Calculated properties

When TaSe2 [P-6m2] (-2% biaxial strain in the (0001) plane) is calculated with HSE06+D3(BJ), the density of states N(E) averaged over approximately E_F ± 0.4 eV is 0.532 states/eV per atom, the energy relative to the unstrained structure is 12.55 meV per atom and the mean in-plane normal stress in the tension-positive convention is -5.130 GPa. When NaAgPtF6 [P312] is calculated with DFT-LDA, the V/N is 13.6 Å3/atom. We ran DFT (PBEsol) on MgZnHgO3 [P2/m] (remark: doubtful) and found that its ε_∞ (isotropic average) is 6.410 and its directionally averaged long-wavelength refractive index is 2.532. We ran DFT-LDA on Ag3Ga [Pm-3m, cubic] and found that its density of states N(E) averaged over approximately E_F ± 0.2 eV is 0.322 states/eV per atom. When ZnCd6Se3Te4 [R3m, rhombohedral] is calculated with DFT (r2SCAN), the average electron effective mass is 0.09 m_e. We ran DFT (PBEsol) on ordered YIn0.5Al0.5 [Amm2, orthorhombic] and found that its electrical resistivity at 300 K is 48.3 μΩ·cm. We ran r2SCAN+D3(BJ)-ATM on distrontium stannate [Pbam, orthorhombic] and found that its low-frequency dielectric constant is 11.5. We ran PET-OMAD-S+D3(BJ) (machine-learned potential) on stannite Cu2CdSnSe4 [I-42m] and found that its isotropic average of the lattice thermal conductivity tensor at 300 K is 3.711 W/m-K, its in-plane (⊥ c) lattice thermal conductivity at 300 K is 3.991 W/m-K, its c-axis κ_lat at 300 K is 3.151 W/m-K and its lattice thermal conductivity (κ_xx + κ_yy + κ_zz)/3 at 300 K with one isotope per element is 3.749 W/m-K. Measurements on it find a thermal conductivity of 1.01 W/(m K) and a thermal conductivity of 1.01 W/(m K) (stannite, 298 K). We ran SevenNet-l3i5 (machine-learned potential) on Sr4As2O [I4mm, tetragonal] and found that its enthalpy of formation is -1.62 eV per atom. When SnCuNi2 [I4/mmm, tetragonal] (biaxial ε_∥ = +2%, (001) plane) is calculated with WC, the density of states N(E) averaged over approximately E_F ± 0.2 eV is 0.613 states/eV per atom and the ⟨v_F⟩ is 5.081 10⁵ m/s. We ran vdW-DF-cx on InAgLaSr [F-43m, cubic] and found that its density of states N(E) averaged over approximately E_F ± 0.2 eV is 0.718 states/eV per atom and its ⟨v_F⟩ is 4.244 10⁵ m/s. We ran DFT (PBEsol) on Ga2Hf [Cmcm, orthorhombic] and found that its V/N is 17.4 Å3/atom. As measured, Ga2Hf (I41/amd) has a volume of 17.36 Å³/atom (diffraction). When AgAu3 [Pmm2, orthorhombic] is calculated with HISS, the density of states N(E) averaged over approximately E_F ± 0.4 eV is 0.214 states/eV per atom. When YTlGeBr6 [P312] is calculated with DFT (PBEsol), the bulk modulus B is 16 GPa. We ran DFT (PBEsol) on CaRuCoAs2 [I-4m2] and found that its enthalpy of formation is -0.62 eV per atom. We ran DFT (PBEsol) on HfZr2TiO8 [P-42m] and found that its low-frequency dielectric constant is 31.3. We ran DFT (r2SCAN) on gallium orthoniobate [C2/m, monoclinic] and found that its enthalpy of formation is -2.61 eV per atom. We ran MS0 on HfScB4 [Immm, orthorhombic] (remark: doubtful: it includes the strain energy of another functional's geometry) and found that its enthalpy of formation is -0.92 eV per atom. We ran DFT (r2SCAN) on ZrHf2Ba3O9 [Cmmm, orthorhombic] and found that its enthalpy of formation is -3.64 eV per atom. When Fr3ScF6 [I4/m] is calculated with DFT (PBEsol) (remark: without LO-TO splitting), the highest optical phonon frequency at Γ is 482 cm-1. When InZr2N [R-3m, rhombohedral] is calculated with DFT (r2SCAN) (remark: without LO-TO splitting), the highest optical phonon frequency at Γ is 505 cm-1. We ran PBEsol+SOC on HgCuZr2 [P4/mmm, tetragonal] and found that its density of states N(E) averaged over approximately E_F ± 0.2 eV is 0.949 states/eV per atom. We ran hybrid DFT (HSE06) on ordered Si0.375Ge0.625 [Amm2, orthorhombic] and found that its enthalpy of formation is 0.01 eV per atom. We ran hybrid DFT (HSE06) on AlBNAs [Pmm2, orthorhombic] and found that its density of states N(E) averaged over approximately E_F ± 0.2 eV is 0.174 states/eV per atom, its ⟨v_F⟩ is 8.953 10⁵ m/s, its Hill-averaged shear modulus G_H is 68.46 GPa, its aggregate Young's modulus Y (VRH) is 177.0 GPa, its Poisson's ratio (Voigt–Reuss–Hill average) is 0.293 and its longitudinal sound velocity v_l (polycrystalline) is 7.320 km/s.